Sc2NiGa [P4/mmm] by r²SCAN -> N(E) within ~0.2 eV of EF 0.547 states/eV per atom, Fermi-surface average of vF 4.248 10⁵ m/s
Sn3VSSe7 [Pm, no. 6] by HISS -> computed band gap Eg 0.00 eV
Zn3PbSe4 [Pm-3m] by GGA-PBEsol -> N(E) within ~0.4 eV of EF 0.174 states/eV per atom, Γ-point frequency of the computational cell's topmost phonon branch 197.0 cm-1
Ag2GeSiTe4 [Fmm2] by r²SCAN -> computed gap between the highest occupied and lowest unoccupied levels 0.193 eV
Al2Ti (010) [Pmmn, no. 59], thickness t = 3.7 Å by LDA (remark: doubtful: it includes the strain energy of another functional's geometry) -> surface energy per unit area 1.82 J m⁻²
Bi2O2Te [I4/mmm, no. 139], Ru_{Bi} center, sublattice concentration 1/10 by PBEsol+DMFT -> highest long-lived on-site d-electron moment in the paramagnetic (PM) phase 1.011 Bohr magnetons, largest equal-time local magnetic moment of any d shell 1.714 Bohr magnetons
AuAg5 [P4/mmm], (110) surface, 4.1 Å film by HISS -> N(E) within ~0.2 eV of EF 0.200 states/eV per atom
In8Te2Se3S3, neutral Se_{In} center (site 7 of 8) in a sheet, supercell of 32 atoms by HISS (remark: doubtful: the cell, or its vacuum, may be too small for this result) -> ionization potential (IP) 6.04 eV
GaIn2N3 [C2221, no. 20], neutral V_{Ga} center, supercell of 24 atoms by r2SCAN+D3(BJ) -> net spin magnetization integrated over the cell 3 Bohr magnetons, largest atomic spin magnetic moment 0.585 Bohr magnetons
double perovskite NbInSr2O6 [P21/c, no. 14] by GGA-PBEsol -> volume 13.3 Å³/atom; vs experimental value: volume 13.36 Å³/atom (diffraction)
SrBa5S5O [Cm, no. 8] by GGA-PBEsol -> volume 29.1 Å³/atom
SnSi7Ge8 [Amm2], neutral Sn-on-Si antisite (site 3 of 4), 48-atom cell by r²SCAN -> mean outward displacement of first-shell atoms from the defect site 0.171 Å, displacement d_max of the most displaced host atom 0.172 Å
MoTiC [R3m, no. 160], Nb_{Mo} center (site 2 of 2), sublattice concentration 1/8 by MS-PBEl (remark: doubtful: it includes the strain energy of another functional's geometry) -> substitution energy -0.33 eV
VNbTa2N4 (11-20) [P-6m2, no. 187], thickness t = 7.2 Å by r²SCAN (remark: doubtful) -> workfunction 4.23 eV
Nb3W [R-3m] by GGA-PBEsol -> computed band gap Eg 0.00 eV
Sc8SnSb5 [I-4], neutral Sn-on-Sb antisite (site 2 of 2), 28-atom cell by r²SCAN -> N(E) within ~0.4 eV of EF 0.903 states/eV per atom